Computed values

beta-B$_{2}$O$_{3}$ | r²SCAN | computed E$_{g}$: 9.3 eV; vs experimental value: B2O3 (amorphous): optical gap = 7.2 eV (UV absorption edge)
ZrTiTe4 (space group P2/m), +1% uniaxial strain along [001] | r2SCAN+D3(BJ) | a-axis lattice constant: 6.582 Å | unit-cell parameter b: 3.880 Å | lattice parameter c: 6.805 Å | density: 6.207 g/cc | mean nearest-neighbour distance: 2.809 Å | shortest bond length from Ti to its first coordination sphere: 2.787 Å; vs experimental value: ZrTiTe4 (P2/m): c = 6.55 Å (X-ray diffraction, on the paper's own axes)
O$_{6}$Pb$_{2}$TiZr (space group Fm$\bar{3}$m, cubic) | PBEsol (remark: doubtful) | electron band mass: 0.71 m_e
PtZn7 (space group Fm-3m), +0.5% biaxial strain in the (110) plane | WC | DOS near E$_{F}$ (about ±0.2 eV): 0.216 states/eV per atom
Mg$_{4}$SSe$_{2}$Te (space group C222, orthorhombic), +1.6% uniaxial deformation along [001], cell otherwise fixed | r²SCAN | computed minimum vertical band gap: 2.944 eV
Fe$_{4}$NiPd$_{3}$ (space group I4/mmm, tetragonal), under biaxial strain of -0.8% in the (001) plane | PBEsol | computed E$_{g}$: 0.0 eV
F$_{2}$OSe (space group Pca2$_{1}$, orthorhombic) | revTPSS | electron band mass: 1.08 m_e
AuAlSnSe4 (space group I-4) | PBEsol | Debye temperature Θ$_{D}$ from the average sound velocity: 182.9 K
WVS2Se2 (space group P-6m2) | r²SCAN | DOS near E$_{F}$ (about ±0.2 eV): 0.282 states/eV per atom | DOS spin polarization near E$_{F}$: -43.08 % | maximum atom-resolved spin moment: 0.981 Bohr magnetons
Co$_{3}$Ni (space group P$\bar{6}$m2, hexagonal) | PBEsol | a-axis lattice constant: 2.451 Å | lattice parameter c: 7.948 Å | density: 9.456 g/cc | mean nearest-neighbour distance: 2.434 Å | shortest bond length from Co to its first coordination sphere: 2.429 Å | longest Co–neighbour distance in the first coordination sphere: 2.451 Å
Co$_{3}$RuSi$_{8}$ (space group Cmmm, orthorhombic), at p = 4 GPa | PET-OMat-S (machine-learned potential) | cell volume per atom: 13 Å³/atom
Bi$_{2}$OS$_{2}$ (space group P4/nmm, tetragonal), at p = 2 GPa | r2SCAN+D3(BJ) | cell volume per atom: 21 Å³/atom
AuLuP$_{2}$ (space group P4/nmm, tetragonal) | MACE-MPA-0 (machine-learned potential) | formation energy: -0.6 eV atom⁻¹
NbS$_{2}$ (space group P$\bar{6}$m2, hexagonal), +1.5% shear deformation between [11$\bar{2}$0] and [1$\bar{1}$00] | r2SCAN+D3(BJ) | DOS near E$_{F}$ (about ±0.4 eV): 0.685 states/eV per atom | total energy per atom referenced to zero strain: 0.768 meV per atom | τ: 0.885 GPa
Al$_{4}$Cr (space group I4/m, tetragonal), AFM stacking of FM (110) layers | PBEsol | density: 3.726 g/cc | mean nearest-neighbour distance: 2.617 Å
AlIrLiNb (space group P$\bar{4}$3m, cubic) | LDA | DOS near E$_{F}$ (about ±0.4 eV): 0.389 states/eV per atom